crystal; space group; experiment; theory; remark; result
NiTeO3; P63; NiTeO3 (Pnma): ordered moment = 1.88 μB (for Ni, along b, 2.5 K, neutron powder diffraction); r²SCAN+U; -; "maximum local magnetic moment 1.70 Bohr magnetons; magnetization 0.00 T; magnetic energy difference ΔE = E_other − EFM (lowest-energy other order) -2 meV per magnetic atom"
SrMn3HfN5; R3m; -; r²SCAN; -; "maximum local magnetic moment 3.59 Bohr magnetons; magnetization 0.00 T; modulus of the electron spin polarization P(EF) 0.00 %; magnetic energy difference ΔE = E_other − EFM (lowest-energy other order) -80 meV per magnetic atom"
SnV2O5; C2/c, #15; -; r²SCAN+U+rVV10; -; "maximum local magnetic moment 1.49 Bohr magnetons; magnetization 0.11 T; magnetic energy difference ΔE = E_other − EFM (lowest-energy other order) -8 meV per magnetic atom"
Sc2MnAlBi; P21, #4; -; r²SCAN+rVV10; -; "maximum local magnetic moment 3.68 Bohr magnetons; magnetization 0.00 T; modulus of the electron spin polarization P(EF) 0.00 %; magnetic energy difference ΔE = E_other − EFM (lowest-energy other order) -137 meV per magnetic atom"
Cr8GaGe3C4; P-6m2, #187; -; r²SCAN; -; "maximum local magnetic moment 2.04 Bohr magnetons; magnetization 0.09 T; modulus of the electron spin polarization P(EF) 14 %; magnetic energy difference ΔE = E_other − EFM (lowest-energy other order) -65 meV per magnetic atom"
Ni4Pd; I4/m, #87; -; r²SCAN+rVV10; -; "maximum local magnetic moment 0.86 Bohr magnetons; magnetization 0.70 T; modulus of the electron spin polarization P(EF) 75 %; magnetic energy difference ΔE = E_other − EFM (lowest-energy other order) 62 meV per magnetic atom"
Sm2CrNiSi4; Pmmn; -; r²SCAN; 4f moments left out; "maximum local magnetic moment 2.97 Bohr magnetons; magnetization 0.00 T; modulus of the electron spin polarization P(EF) 0.00 %; magnetic energy difference ΔE = E_other − EFM (lowest-energy other order) -245 meV per magnetic atom"
ScTiOsO6; P1, #1; -; r²SCAN+U; -; "maximum local magnetic moment 1.26 Bohr magnetons; magnetization 0.00 T; magnetic energy difference ΔE = E_other − EFM (lowest-energy other order) -45 meV per magnetic atom"
Ni5Fe6SiO16; P2/m, #10; -; r²SCAN; -; "maximum local magnetic moment 3.83 Bohr magnetons; magnetization 0.00 T; magnetic energy difference ΔE = E_other − EFM (lowest-energy other order) -249 meV per magnetic atom"
GaMo3N5; P31m, #157; -; r²SCAN; the magnetic order is undecided; "maximum local magnetic moment 0.18 Bohr magnetons; magnetization 0.01 T; modulus of the electron spin polarization P(EF) 37 %; magnetic energy difference ΔE = E_other − EFM (lowest-energy other order) -4 meV per magnetic atom"
Co4CuC4; R3m, #160; -; r²SCAN; the magnetic order is undecided; "maximum local magnetic moment 1.92 Bohr magnetons; magnetization 0.87 T; modulus of the electron spin polarization P(EF) 47 %; magnetic energy difference ΔE = E_other − EFM (lowest-energy other order) 0.0 meV per magnetic atom"
Cu2Mn(PO4)2; P1; -; r²SCAN+U; -; "maximum local magnetic moment 4.23 Bohr magnetons; magnetization 0.00 T; magnetic energy difference ΔE = E_other − EFM (lowest-energy other order) -12 meV per magnetic atom"